Computed values

| Compound | Space group | Case | Theory | Remark | Result | measured |
|---|---|---|---|---|---|---|
| TaHf2N3 | Cm | - | revTPSS | doubtful: it includes the strain energy of another functional's geometry | E_form -1.36 eV per atom | - |
| CO2 | C2/c | - | rev-vdW-DF2 | - | calculated band gap 5.51 eV | - |
| Cd2SeTe | R3m | - | r²SCAN | - | Voigt–Reuss–Hill shear modulus 14.95 GPa; VRH Young's modulus 40.43 GPa; elastic constant C11 70.02 GPa; elastic constant C12 35.32 GPa; elastic constant C13 31.56 GPa | - |
| As2Ba2Ca | Cmc2_1 | biaxially strained by +1.2% in the (001) plane | GGA-PBEsol | - | length of lattice vector a 4.767 Å; lattice parameter b 18.03 Å; lattice constant c 8.142 Å; ρ 4.408 g/cc; average nearest-neighbor distance 3.039 Å; shortest Ca–neighbor distance in the first coordination shell 2.878 Å | - |
| CuPt-type AsGa2Sb | - | under biaxial strain of +2.4% in the (11-20) plane, other dimensions fixed | GGA-PBEsol | - | electronic density of states near the Fermi level (within about 0.2 eV) 0.036 states/eV per atom; strain energy Es 11.89 meV atom⁻¹; mean in-plane stress σ∥ (positive = tensile) 3.069 GPa | - |
| CCrNTi | R3m | - | GGA-PBEsol | not the ground state | E_form -0.84 eV per atom | - |
| D024 HfPt3 | P6_3/mmc | - | GGA-PBEsol | - | electronic density of states near the Fermi level (within about 0.4 eV) 0.213 states/eV per atom | - |
| Hf2S3Se | - | 2D sheet | HSE06@PBE | - | E_vac − E_CBM 4.76 eV | - |
| MoS4Sn | P-6m2 | +3% [0001] uniaxial strain | PBE+D3(BJ) | - | strain energy Es 2.012 meV atom⁻¹; uniaxial stress (+ tensile, − compressive) 1.166 GPa | - |
| Pb2SeTe | P3m1 | - | GGA-PBE | - | calculated smallest valence-to-conduction band gap at the same k-point 1.115 eV | PbSe0.5Te0.5 (alloy, Fm-3m): band gap 0.3 eV (300 K, optical gap) |
| VAsO5 | Pmn21 | -1.5% biaxial strain in the (001) plane | PBE+D3(BJ) | - | calculated band gap 1.65 eV | - |
| Se8SiSn3 | P-3m1 | - | LAK | - | orientationally averaged effective hole mass (harmonic average) 0.703 m_e | - |